| Crystal | Space group | System | Method | Remark | Result | experiment |
|---|---|---|---|---|---|---|
| CuMgP | Pnma | +2% biaxial strain in the (100) plane | SevenNet-l3i5 (machine-learned potential) | - | V/N 15.2 Å3/atom | - |
| WTiO5 | C2 | - | mBJ | doubtful | orientationally averaged effective hole mass (harmonic average) 3.810 m0 | - |
| ordered Ge0.25Si0.75 | P3m1 | +1.6% uniaxial strain along [0001], other dimensions held | GW (G0W0@PBE) | - | calculated lowest direct band-gap energy E_dir 1.294 eV | - |
| monoclinic AlGaO3 | C2/m | -3% biaxial strain in the (001) plane | HSE06@PBE | - | calculated band gap 5.43 eV | AlGaO3 (alloy, R-3c): band gap 6.45 eV (film, XPS energy-loss onset) |
| Ge2BiSb3Se8 | C222 | - | MACE-MPA-0 (machine-learned potential) | without LO-TO splitting | highest-frequency Γ mode without LO–TO splitting 167 1/cm | - |
| GeBiSbTe4 | - | nanosheet, +2% biaxial strain in its plane | DFT-LDA | doubtful: the k-points may have missed a band edge, or a crossing of bands | ionisation energy 5.60 eV | - |
| IrTiSi2 | P4/mmm | - | BLYP | - | V/N 14.6 Å3/atom | - |
| Na6GeWO8 | P2 | - | DFT (PBEsol) | doubtful | CBM effective mass 1.01 m0 | - |
| anatase-type ZrO2 | I41/amd | -1.5% biaxial strain in the (001) plane | SCAN | - | V/N 14.2 Å3/atom | unstrained ZrO2 (P21/c): volume 11.73 Å³/atom (298 K, diffraction) |
| CuLi3 | Pm-3m | - | DFT (PBEsol) | - | B0 28 GPa | - |
| 1T-hafnium disulfide | P-3m1 | - | GW (G0W0@PBEsol) | - | calculated lowest direct band-gap energy E_dir 2.689 eV | - |
| Ca2TiZrO6 | P4/mmm | - | HSE06 hybrid DFT | - | calculated band gap 3.93 eV | - |
| CuAgCl2 | P4/mmm | on the lattice of NaAgCl2 | DFT-LDA | doubtful | DOS within ~0.2 eV of EF 0.059 states/eV per atom | - |
| AlIn5N6 | P3m1 | - | PET-OMAD-S (machine-learned potential) | - | V/N 14.7 Å3/atom | - |
| Cu2CsCl3 | Cmcm | on the lattice of CsCu2Br3 | HSEsol | - | calculated band gap 3.49 eV | - |
| cubic perovskite CaHfO3 | Pm-3m | at 9 GPa | r2SCAN meta-GGA | - | V/N 12.9 Å3/atom | - |